Calculated properties

Cs2SeO3 [P-3m1, No. 164], (11-22) facet | DFT (r2SCAN) | surface formation energy: 0.2 J/m²
Al4Si4C7 [R-3m, No. 166], temperature: 300 | DFT (r2SCAN) | maximum directional lattice thermal conductivity at 300 K from the Boltzmann transport equation with r2SCAN: 83.82 W/m·K | average lattice thermal conductivity κL at 300 K without isotope scattering (Boltzmann transport equation, r2SCAN): 72.32 W/m·K | four-phonon contribution to the total scattering rate of heat-carrying phonons at 300 K (BTE, r2SCAN): 4.1 % | phonon mean free path at 50% cumulative lattice thermal conductivity at 300 K (BTE, r2SCAN): 113.5 nm | κph,a (300 K, r2SCAN BTE): 83.82 W/m·K | lattice thermal conductivity along the b axis at 300 K (BTE, r2SCAN): 83.82 W/m·K
Ag2Ca [Imma, No. 74] | r2SCAN, from the optical spectrum | plasma frequency of the Drude term: 5.27 eV
ordered Ga0.75Al1.25O3 [R3, No. 146], temperature: 300 | DFT (r2SCAN) | maximum directional lattice thermal conductivity at 300 K from the Boltzmann transport equation with r2SCAN: 15.62 W/m·K | average lattice thermal conductivity κL at 300 K without isotope scattering (Boltzmann transport equation, r2SCAN): 13.74 W/m·K | four-phonon contribution to the total scattering rate of heat-carrying phonons at 300 K (BTE, r2SCAN): 2.8 % | phonon mean free path at 50% cumulative lattice thermal conductivity at 300 K (BTE, r2SCAN): 91.4 nm | κph,a (300 K, r2SCAN BTE): 12.68 W/m·K | lattice thermal conductivity along the b axis at 300 K (BTE, r2SCAN): 12.68 W/m·K
MoSe2 [R3m, No. 160] | HSE06+D3 (remark: without LO-TO splitting) | ω_max(Γ): 375 cm-1; vs experimental value: MoSe2 (2H, P63/mmc): highest zone-centre phonon 353 cm⁻¹ (few layers, film, 2 layers, 300 K, confocal Raman)
orthorhombic VCeO3 | harmonic phonons (r2SCAN+U, with PBEsol+U's Born charges) | RMS displacement of V along one axis at 298 K (r2SCAN+U): 0.057 Å | V-projected mean phonon frequency from r2SCAN+U: 307 cm-1
Al2BeSiO6 [Pnma, No. 62] | DFT (r2SCAN) | formation enthalpy: -3.1 eV per atom
HgCdSnS4 [Imma] | hybrid DFT (HSE06) | calculated E_gap: 0.7 eV
zinc blende CdTe [F-43m, No. 216] | r2SCAN+rVV10 | ρ: 5.72 g/cm^3 | energy above the convex hull of competing phases: -292 meV atom⁻¹ | atomization energy per atom: 2.42 eV per atom; vs experimental value: density 5.9 g/cm³ (298 K), cohesive energy 99 kcal/mol (ZnS type, atomization enthalpy at 298 K, thermochemical cycle)
Cd3Sb2O8 [I4_1/a, No. 88], temperature: 300 | Boltzmann equation in PET-MAD, on a structure that the potential relaxed and DFT didn't | off-diagonal fraction κOD/κL at 300 K (phonon Boltzmann transport, MLFF): 35.96 % | proportion of heat-carrying phonon scattering due to 4-phonon interactions at 300 K (Peierls-Boltzmann equation, machine-learning force field): 12.9 % | MFP below which phonons contribute 50% of κ_lat at 300 K (ML potential, BTE): 24.2 nm | BTE-calculated a-axis lattice thermal conductivity κL at T = 300 K using a machine learning potential (MLP): 1.52 W/m·K | lattice thermal conductivity along the b axis at 300 K from the Boltzmann transport equation with a machine-learning potential: 1.52 W/m·K | lattice thermal conductivity κL in the c direction at 300 K from the phonon BTE with a machine learning interatomic potential: 1.56 W/m·K
W3Tl2Te7I6 [P31m, No. 157] | r2SCAN+rVV10 | mean atomic volume: 39 Å³/atom
Bi3Te2S2 [C2/m] | r2SCAN+rVV10 | mean atomic volume: 32 Å³/atom
Pb2In2S5 [Cmcm] | DFT (r2SCAN) | net spin moment: 0.0 μ_B/atom
Ag2V2Te3 [P63/mmc] | DFT (r2SCAN) | formation enthalpy: -0.3 eV per atom
LiAg2SbS4 [I-42m] | DFT (r2SCAN) | modulus of rigidity: 12 GPa | Young's modulus of elasticity: 33 GPa
AlH2SICl2 [P2_1, No. 4] | r2SCAN+rVV10 | modulus of rigidity: 5 GPa | Young's modulus of elasticity: 13 GPa
Ga3OCl4 [P-1, No. 2], (110) facet | r2SCAN+rVV10 | surface formation energy: 0.1 J/m²
GaNdSrGeO6 [P-1, No. 2], wavelength: 248, thickness: 2000, diameter: 50, bias: 3, gap: HSE06, bands: semilocal | AMSET (on r2SCAN's bands) | photodiode electron mobility μn: 114.3 cm² V⁻¹ s⁻¹ | hole mobility in the photodiode: 9.9 cm² V⁻¹ s⁻¹
Ni4TiH [P4/m, No. 83] | DFT (r2SCAN) | formation enthalpy: -0.3 eV per atom
Ga11Na2O17 [R-3m, No. 166] | DFT (r2SCAN) | compression modulus: 121 GPa
GaAl4As5 [Cmc21] | hybrid DFT (HSE06) | formation enthalpy: -0.6 eV per atom
B2 ZrCo [Pm-3m] | DFT (r2SCAN) | formation enthalpy: -0.3 eV per atom; vs experimental value: formation enthalpy -71.6 kJ/mol (298 K, direct synthesis calorimetry)
NdOBr [P4/nmm, No. 129] | r2SCAN+rVV10 | formation enthalpy: -3.2 eV per atom
NaTiO5As [P2_1/c, No. 14] | HSE06+D3 | formation enthalpy: -2.2 eV per atom
BiLa2O2 [Ibam, No. 72], temperature: 300, bands: hse06, doping: 20 | r2SCAN's bands fitted to HSE06's (with spin-orbit coupling) | band gap Eg used in the calculation (HSE06 including spin–orbit interaction, overlap counted as negative): 0.19 eV
BeWSiC2 [P3m1, No. 156] | DFT (r2SCAN) | modulus of rigidity: 153 GPa | Young's modulus of elasticity: 368 GPa
Ru3Pt3Ga10 [P-4n2] | DFT (r2SCAN) | net spin moment: 0.0 μ_B/atom
Li3Sc7Ge4Mo12S42 [P1], (001) surface | DFT (r2SCAN) | surface formation energy: 0.0 J/m²
TiHgCu2Te4 [P-42m, No. 111], temperature: 900, bands: hse06, carriers: electrons, doping: 19 | strained cells' stresses (r2SCAN) | input longitudinal modulus for the AMSET calculation: 50 GPa
NdAg2Ge2 [I4/mmm] | DFT (r2SCAN) | ρ: 8.27 g/cm^3 | energy above the convex hull of competing phases: -19 meV atom⁻¹ | D(EF): 0.21 per eV per atom
perovskite TiGdO3 | r2SCAN+U | MFP above which phonons contribute half of κL at 300 K from the Boltzmann transport equation with r²SCAN+U: 53.2 nm | r2SCAN+U BTE 4ph share of heat-carrying phonon scattering at T = 300 K: 5.6 %
SrScO4B [Pnma, No. 62] | hybrid DFT (HSE06) | calculated Eg^dir: 5.93 eV | ρ: 3.93 g/cm^3 | energy above the convex hull of competing phases: 24 meV atom⁻¹